Simulation summary

r²SCAN predicts that Ru$_2$Na$_2$O$_7$ [C2/m, no. 12] has an atomic volume of 15.2 Å3/atom. r²SCAN gives Ca2Ir4Ge3Si [P-4m2] an atomic volume of 17.7 Å3/atom. r²SCAN predicts that BiPd$_5$Sb [P4/mmm, no. 123] has an atomic volume of 18.1 Å3/atom. r2SCAN+U+rVV10 predicts that Fe$_2$NaFrCl$_8$ [C2/m, no. 12] has an atomic volume of 30.3 Å3/atom. r²SCAN predicts that Nb$_2$AmCs$_2$O$_7$ [Cmcm, no. 63] has an atomic volume of 16.2 Å3/atom. r²SCAN predicts that SrCu2ZnAl [Imm2] has an atomic volume of 18.9 Å3/atom. r2SCAN+U predicts that PuRb$_2$CsBr$_6$ [P2$_1$/c, no. 14] has an atomic volume of 42.4 Å3/atom. r2SCAN+rVV10 predicts that SrBa$_3$Br$_8$ [I4/mmm, no. 139] has an atomic volume of 36.4 Å3/atom. r2SCAN+rVV10 predicts that C$_{15}$H$_{13}$ClO$_4$ [P-1, no. 2] has an atomic volume of 9.4 Å3/atom. r²SCAN predicts that K2ReF6 [P42/mnm] has an atomic volume of 18.8 Å3/atom. When K2ReF6 (P-3m1) is measured, the volume is 15.34 Å³/atom (diffraction). r²SCAN predicts that GdAgW2O8 [C2/m] has an atomic volume of 13.0 Å3/atom. r2SCAN+rVV10 predicts that NpMnTlTe$_3$ [P2$_1$/m, no. 11] has an atomic volume of 34.5 Å3/atom. r²SCAN gives Al$_3$Pt$_2$La$_5$ [Cmcm, no. 63] an atomic volume of 27.3 Å3/atom. r²SCAN gives Mn2RhCu [Pmm2] an atomic volume of 13.5 Å3/atom. r2SCAN+rVV10 gives YAsOSe$_2$ [P4/nmm, no. 129] an atomic volume of 20.4 Å3/atom. r2SCAN+rVV10 gives Rb3CeSb2Te6 [C2/m] an atomic volume of 37.9 Å3/atom.